crystal	symmetry	case	experimental value	method	remark	result
C1 N2 V1 W2	#8	-3% biaxial strain in the (010) plane	-	r2SCAN	-	calculated band gap 0.0 eV
Ba3 Mn1 Ni1 O6	#15	-	-	r2SCAN	-	magnetic moment 0.5 Bohr magnetons per atom
AgAlTe2	R-3m	-	-	LDA+SOC	-	mean density of states in a window of roughly ±0.2 eV centred on EF 0.403 states/eV per atom; Fermi-surface average of vF 4.655 10⁵ m/s
C1 O2	#136	-	C1 O2 (alpha-C1 O2 (cubic), Pa-3): highest zone-centre phonon 2344 cm⁻¹ (film, 65 K, infrared transmission spectroscopy)	PBEsol	without LO-TO splitting	highest-frequency Γ mode without LO–TO splitting 1148 cm^-1
Al1 B1 N2	#35	-	-	vdW-DF	-	ΔHf -1.1 eV/atom
Se2 Sn1 Sr1	#166	-	-	LDA	-	average electron effective mass 0.20 mₑ
Ge3 Ni1 Pt7 Si5	#6	-1.2% biaxial strain in the (001) plane	-	r2SCAN	-	mean density of states in a window of roughly ±0.4 eV centred on EF 0.267 states/eV per atom
Ga6 S3 Se2 Te1	-	freestanding sheet	-	PBEsol	-	average electron effective mass 0.19 mₑ